Calculated properties

Task: estimate the rev-vdW-DF2 result for VHf3S2Se6 (space group P3m1, #156).
Answer: magnetic moment 0.09 μB per atom

Task: estimate the rMS-RPBEl result for L12 Ni3Fe (space group Pm-3m).
Answer: magnetic moment 1.29 μB per atom
When it is measured, the saturation moment per atom is 1.2 μB (Cu3Au type, ordered, approximate).

Task: estimate the DFT-r2SCAN result for ZnPd2Fe (space group I4/mmm, #139) (90° spin spiral).
Answer: magnetic moment 0.00 μB per atom

Q: What does PBEsol+SOC give for V3S2Se4 (space group P3m1)?
A: The magnetic moment is 0.27 μB per atom.

Q: What does HSEsol give for CoRu2Si (space group F-43m, #216)?
A: The magnetic moment is 1.17 μB per atom.

Task: estimate the TASK result for NbTiVS6 (space group R3, #146) (at the lattice parameters of VHfNbS6).
Answer: magnetic moment 0.22 μB per atom

Q: What does rMS-RPBEl give for MnTaSe3 (space group P21/m) (at 4 GPa)?
A: The magnetic moment is 0.00 μB per atom.

Q: What does DFT-PBEsol give for Fe4CaSb12 (space group Im-3, #204) (magnetic ordering: ferromagnetic)?
A: The magnetic moment is 0.11 μB per atom.

Task: estimate the DFT-PBEsol result for FeNiSb2O8 (space group Cmmm, #65).
Answer: magnetic moment 0.30 μB per atom

Task: estimate the DFT-PBEsol result for GdY3Al4O12 (space group Pm) (on the lattice of GdY3Sc4O12).
Answer: magnetic moment 0.35 μB per atom

Task: estimate the LDA+U result for V2MnO2F8 (space group C2/m, #12) (at p = 1 GPa).
Answer: magnetic moment 0.38 μB per atom

Task: estimate the SCAN+rVV10 result for TiWAl10 (space group P312) (+0.5% biaxial strain in the (0001) plane) (remark: doubtful).
Answer: magnetic moment 0.11 μB per atom

Q: What does DFT-PBEsol give for HgNi2Co (space group P4/mmm, #123)?
A: The magnetic moment is 0.65 μB per atom.

Task: estimate the MVS result for VNaCs2ClF5 (space group I4mm, #107) (magnetic ordering: ferromagnetic).
Answer: magnetic moment 0.20 μB per atom

Task: estimate the DFT-PBEsol result for VKO2 (space group C2/m, #12).
Answer: magnetic moment 0.00 μB per atom

Task: estimate the DFT-HSE06 result for MoCdF6 (space group R-3, #148) ((0001) plane strained biaxially by +1.6%, remaining dimensions unchanged) (remark: doubtful: it relaxed to a cell whose proportions differ from the given one's by over 8%).
Answer: magnetic moment 0.25 μB per atom

Q: What does DFT (LDA) give for Sn2V2S3Se5 (space group P3m1, #156) (AFM, alternating (10-10) planes)?
A: The magnetic moment is 0.00 μB per atom.

Q: What does BEEF-vdW give for NiPt7 (space group Fm-3m, #225) (AFM, alternating (001) planes)?
A: The magnetic moment is 0.00 μB per atom.

Q: What does DFT-r2SCAN give for Gd3MgCd12 (space group P-6m2)?
A: The magnetic moment is 1.42 μB per atom.

Q: What does HSE06+D3 give for C6H16CoN10O8 (space group P-1, #2)?
A: The magnetic moment is 0.07 μB per atom.

Task: estimate the DFT-PBEsol result for CoIr3Ru2 (space group Amm2, #38) (uniaxial [100] strain of +2%, laterally clamped).
Answer: magnetic moment 0.16 μB per atom

Q: What does BLYP give for AgFeClBr3 (space group P1)?
A: The magnetic moment is 0.00 μB per atom.

Task: estimate the DFT (LDA) result for IrAgCuBr6 (space group R3, #146) (-2.4% biaxial strain parallel to (0001)) (remark: doubtful: the smearing may have much effect on the result).
Answer: magnetic moment 0.07 μB per atom

Task: estimate the SOGGA result for lanthanum cobaltite (space group Imma, #74) (at p = 6 GPa).
Answer: magnetic moment 0.21 μB per atom
When LaCoO3 (phase not stated) is measured, the saturation moment per atom is 0.14 μB (film, 10 K, epitaxially strained on LSAT(111)).

Q: What does DFT (LDA) give for MnSn2Se3S3 (space group Cm, #8) (+1% biaxial strain parallel to (001))?
A: The magnetic moment is 0.33 μB per atom.

Task: estimate the LAK result for Al2Mn6O (space group P-3m1, #164).
Answer: magnetic moment 2.37 μB per atom

Q: What does HISS give for manganese aluminum germanide (space group Pmmn, #59) (ferromagnetic alignment)?
A: The magnetic moment is 1.08 μB per atom.
In experiments on MnAlGe (P4/nmm), the net moment is 0.567 μB/atom (extrapolated to 0 K, by magnetisation measurements, on a single crystal).

Task: estimate the rVV10 result for W3VSe7Te (space group P3m1, #156).
Answer: magnetic moment 0.07 μB per atom

Task: estimate the DFT-r2SCAN result for Fe2Ca6O (space group Fm-3m, #225) (remark: doubtful: the run may have ended in a false, metastable or unconverged electronic or spin state).
Answer: magnetic moment 0.49 μB per atom

Q: What does MS1 give for AlFeGe (space group I4mm, #107)?
A: The magnetic moment is 0.33 μB per atom.

Q: What does DFT-r2SCAN give for manganese tetraboride (space group Immm, #71) (-1.2% biaxial strain parallel to (100))?
A: The magnetic moment is 0.13 μB per atom.

Q: What does DFT-HSE06 give for Fe4PdPt3 (space group P4mm, #99)?
A: The magnetic moment is 1.82 μB per atom.